* BiCd2As3Cl4 (Pm), start: r²SCAN: GW (G0W0@r²SCAN) calculated band-gap energy 1.6 eV
* orthorhombic SrCuO2: DFT-PBE calculated band-gap energy 0.3 eV [measured: band gap = 1.42 eV (single crystal, 300 K, polarized absorption)]